We ran r²SCAN on RbZn4(BO3)3 (P2/c, No. 13) and found that its static permittivity is 7.4.
We ran r2SCAN and r2SCAN+rVV10 on AsO2 (Pnma, No. 62) and found that its static permittivity is 9.6.
When BaWO4 (scheelite, I41/a) is measured, the static permittivity is 8.1 (ceramic, microwave frequency). We ran r²SCAN on BaWO4 (I41/amd, No. 141) and found that its static permittivity is 6.7.
We ran r2SCAN and r2SCAN+rVV10 on ordered Ba0.25Sr0.75Te (Pm-3m, No. 221) and found that its static permittivity is 10.8.
When AgB2O4 (I-42d, No. 122) is calculated with r2SCAN and HSE06, the static permittivity is 7.3.
We ran r²SCAN on SrCaPb (Pnma) and found that its static permittivity is 24.1.
When CaFe3O5 (Cmcm, No. 63) is calculated with r2SCAN+U and HSE06, the static permittivity is 22.2.
When Cd3Te2Se (Cc, No. 9) is calculated with r2SCAN and r2SCAN+rVV10, the static permittivity is 10.4.
When CaYCuSeS2 (Cmcm, No. 63) is calculated with r²SCAN, the static permittivity is 15.1.
When BaSr2Te3 (P-3m1, No. 164) is calculated with r2SCAN and r2SCAN+rVV10, the static permittivity is 10.6.
We ran r2SCAN+rVV10 and HSE06 on CuSn(NH3)2(OH)6 (P-1) and found that its static permittivity is 6.3.
We ran r2SCAN and r2SCAN+rVV10 on CaIn2As2 (P63/mmc, No. 194) and found that its static permittivity is 18.5.
When Ca2InIrO6 (P21/c, No. 14) is calculated with PBEsol+U, the static permittivity is 20.9.
We ran r²SCAN on Tb5O4(SeO3)2Cl3 (C2/m, No. 12) and found that its static permittivity is 16.3.
We ran r²SCAN on PN2H (P2/c, No. 13) and found that its static permittivity is 8.8.
When LaGaO3 (Pnma) is measured, the static permittivity is 25 (single crystal). We ran r²SCAN on rhombohedral perovskite LaGaO3 and found that its static permittivity is 30.8.